First-principles data

crystal & space group & theory & remark & formation energy [eV per atom] & lab value \\
\hline
ordered W$_{0.5}$Mo$_{0.5}$N & P$\bar{3}$m1, #164 & PET-OMat-S (machine-learned potential) & - & -0.38 & - \\
L21 SnNiCu$_2$ & - & DFT-PBEsol & doubtful: it includes the strain energy of another functional's geometry & 0.02 & SnNiCu2 (alloy, Fm-3m): formation enthalpy = -56.39 kJ/mol (298 K, tin solution drop calorimetry) \\
ordered In$_{0.5}$Al$_{0.5}$BAs$_2$ & R3m, #160 & DFT-PBE & - & 0.11 & - \\
ordered GaP$_{0.4}$As$_{0.2}$Sb$_{0.4}$ & Cm, #8 & DFT-PBEsol & - & -0.23 & - \\
MoSbBr & P$\bar{6}$m2, #187 & DFT-PBE & doubtful: it includes the strain energy of another functional's geometry & 0.14 & - \\
SnGe$_2$O$_6$ & C222, #21 & DFT-PBEsol & - & -1.48 & - \\
Co$_3$Ir & Cmc2$_1$, #36 & SevenNet-0 (machine-learned potential) & - & 0.04 & - \\
Ba2AlNbO6 & P4/mmm & DFT-PBE & - & -2.88 & - \\
Ba2BiTaO6 & R-3 & SevenNet-l3i5 (machine-learned potential) & - & -2.54 & - \\
silica & Ima2, #46 & DFT-PBE & - & -2.80 & SiO2 (low quartz, P3121): formation enthalpy = -910.86 kJ/mol (298.15 K, fluorine combustion calorimetry) \\
Al$_2$LuLaO$_6$ & P4/mmm, #123 & DFT-PBE & - & -3.22 & - \\
AgSbV$_2$O$_6$ & R3, #146 & DFT-PBE & - & -1.71 & - \\
BaSrZr2O6 & Fm-3m & LAK & doubtful: it includes the strain energy of another functional's geometry & -3.63 & - \\
SbNbBi$_2$I$_2$ & P$\bar{6}$m2, #187 & MACE-MPA-0 (machine-learned potential) & doubtful: it includes the strain energy of another functional's geometry & 0.13 & - \\
ordered Ba$_{1.5}$Sr$_{0.5}$ZrPbO$_6$ & I4mm, #107 & DFT-r2SCAN & doubtful: it includes the strain energy of another functional's geometry & -2.74 & - \\
ordered Sc$_{0.4}$In$_{0.2}$Al$_{0.4}$N & R$\bar{3}$m, #166 & DFT-PBE & doubtful: it includes the strain energy of another functional's geometry & -1.07 & - \\
BiSb3Se2Te4 & R3m & PBE+D3(BJ) & - & -0.18 & - \\
ordered CoPdSi$_{0.5}$Ge$_{0.5}$ & P$\bar{6}$m2, #187 & DFT-PBEsol & not the ground state & -0.23 & - \\
Au3Ag3Sn2 & Pm & DFT-PBEsol & doubtful: it includes the strain energy of another functional's geometry & -0.07 & - \\
In2GeSiO7 & Cm & PBE+D3 & doubtful: it includes the strain energy of another functional's geometry & -1.94 & - \\
CuCaSe$_2$ & P4/mmm, #123 & DFT-PBE & - & -0.90 & - \\
PbGeAs$_2$ & R3m, #160 & PBE+D3(BJ) & - & 0.16 & - \\
Ti$_2$PbCaO$_5$Se & Amm2, #38 & DFT-PBE & - & -2.41 & - \\
Ca3MgO4 & P4/mmm & DFT-r2SCAN & - & -3.07 & - \\